{"compound": "cubic tungsten trioxide", "method": "PBE", "energy of formation [eV/atom]": -2.14, "experiment": "formation enthalpy = -843 kJ/mol (ReO3 type)"}
{"compound": "Zn2SeS", "space_group": "P3m1", "system": "4 + 4 superlattice", "method": "HSE06@PBE", "calculated band gap [eV]": 2.48}
{"compound": "SrPbPI", "system": "sheet, bilayer, parallel stacking, Pb over Sr", "method": "rev-vdW-DF2", "binding energy of the two layers [J/m²]": 0.254}
{"compound": "cesium rubidium copper sulfide (CsRbCu2S4)", "space_group": "Amm2", "system": "1/1 superlattice", "method": "HSE06", "calculated band gap [eV]": 1.57}
{"compound": "FeBr2", "system": "sheet, two layers, parallel, Br over a deeper Br", "method": "LDA", "density of states within about 0.2 eV of the Fermi level [states/eV per atom]": 1.082, "spin polarisation near the Fermi level [%]": -100, "largest spin moment on one atom [μB]": 3.441}
{"compound": "HfTiTa2N4", "space_group": "P2/m", "method": "r²SCAN", "energy of formation [eV/atom]": -1.51}
{"compound": "Zn4P2IBr", "space_group": "P3m1", "system": "1/1 superlattice", "method": "HSE06", "calculated band gap [eV]": 1.01}
{"compound": "Al2GeI2", "system": "sheet, two monolayers in the same orientation, iodine above iodine", "method": "PBE+D3(BJ)", "work function [eV]": 4.49}
{"compound": "Ge2Sb2S5", "system": "sheet", "method": "LDA", "electron affinity [eV]": 5.15}
{"compound": "MgGeAs2", "space_group": "I-42d", "method": "GLLB-SC", "mean electron mass [m_e]": 0.11}
{"compound": "ordered SnS0.5Te0.5", "space_group": "Pm", "method": "GW (G0W0 from LDA)", "calculated band gap [eV]": 0.52}
{"compound": "Cs2Cd2Br3Cl3", "space_group": "R-3m", "system": "2/2 superlattice", "method": "r²SCAN", "volume [Å³/atom]": 31.6}
{"compound": "LaSiGe", "space_group": "I-4m2", "system": "1/1 superlattice", "method": "PBE", "volume [Å³/atom]": 23.1}
{"compound": "LiGaSeS", "space_group": "P2/m", "system": "1/1 superlattice", "method": "PET-OMAD-S+D3(BJ) (machine-learned potential)", "shear modulus (Hill average) [GPa]": 31.13, "Young's modulus (Hill average) [GPa]": 79.82, "Poisson's ratio (Hill average)": 0.282, "longitudinal speed of sound in a polycrystal [km/s]": 4.703, "transverse speed of sound in a polycrystal [km/s]": 2.591, "elastic Debye temperature [K]": 335.6}
{"compound": "ZrTiTa2Si3Ge", "space_group": "Pm", "system": "1 + 1 superlattice", "method": "MS2", "density of states within about 0.4 eV of the Fermi level [states/eV per atom]": 0.524}
{"compound": "ordered Sn0.5Si0.5O2", "space_group": "F-43m", "method": "LDA", "shear modulus (Hill average) [GPa]": 17.69, "Young's modulus (Hill average) [GPa]": 50.32, "elastic constant C11 [GPa]": 119.1, "elastic constant C12 [GPa]": 102.2, "elastic constant C44 [GPa]": 28.87, "highest zone-centre vibration of the computed cell [cm⁻¹]": 1085}
{"compound": "Ge2SbBiSe5", "system": "sheet, bilayer, 180° twist, Se above subsurface Se", "method": "HSE06", "calculated band gap [eV]": 0.71}
{"compound": "MgCdSi2P4", "space_group": "I-4", "method": "PBEsol", "mean electron mass [m_e]": 0.41}
{"compound": "Co-Ni-Ir-Al compound Co2NiIrAl4", "space_group": "P4/mmm", "system": "2/2 superlattice", "method": "PBEsol", "density [g/cm³]": 8.245, "mean distance to the nearest neighbour [Å]": 2.486, "lattice constant a [Å]": 4.076, "lattice constant c [Å]": 11.56, "mean distance from Ni to its 8 nearest neighbours [Å]": 2.470, "mean distance from Ir to its 8 nearest neighbours [Å]": 2.527}
{"compound": "Ga4SbPAs2", "space_group": "Pc", "system": "2/2 superlattice", "method": "PBEsol", "volume [Å³/atom]": 23.3}
{"compound": "Fe-Co-Pt-Ni compound FeCoPtNi", "space_group": "Pmmm", "method": "BLYP", "energy of formation [eV/atom]": -0.15}
{"compound": "ZrSSe", "system": "sheet, bilayer, 180° twist, S on top of Se", "method": "HSE06@PBE", "calculated band gap [eV]": 1.31}
{"compound": "Ti-V-Co-Sn compound TiVCo4Sn2", "space_group": "P4/mmm", "system": "1/1 superlattice", "method": "LDA (VWN)", "calculated band gap [eV]": 0.00}
{"compound": "lead chloride", "system": "sheet, bilayer, parallel stacking, Cl over Pb", "method": "HSE06@PBE", "ionization energy [eV]": 7.99}
{"compound": "CoI2", "system": "sheet, two layers, parallel, I over a deeper I", "method": "HSE06", "remark": "doubtful: this k-mesh is coarse for a metal", "work function [eV]": 5.32}
{"compound": "sodium tantalate", "space_group": "Amm2", "method": "PBEsol", "volume [Å³/atom]": 12.3, "experiment": "NaTaO3 (Pnma): volume = 12.54 Å³/atom (diffraction)"}
{"compound": "platinum", "method": "LDA", "density of states within about 0.4 eV of the Fermi level [states/eV per atom]": 1.470, "Drude plasma energy (mean over directions) [eV]": 9.039, "resistivity times mean free path, ρλ (mean over directions) [10⁻¹⁶ Ω m²]": 3.390, "experiment": "plasma energy = 5.15 eV (Drude fit by eye to infrared optical constants)"}
{"compound": "Na2Sb2S3Te", "space_group": "Cm", "method": "HSE06", "calculated band gap [eV]": 1.43}
{"compound": "niobium molybdenum sulfide (NbMoS4)", "space_group": "Cm", "method": "r2SCAN+D3(BJ)", "volume [Å³/atom]": 18.4}
{"compound": "Ta2MoWCN", "space_group": "Pm", "system": "1/1 superlattice", "method": "PET-MAD-S 1.6 (machine-learned potential)", "bulk modulus [GPa]": 272}
{"compound": "rocksalt strontium selenide", "space_group": "Fm-3m", "method": "PBE", "hole mass (harmonic mean over directions) [m_e]": 0.431}
{"compound": "GeSSe", "system": "sheet", "method": "PBEsol+D3(BJ)", "remark": "doubtful", "ionization energy [eV]": 5.97}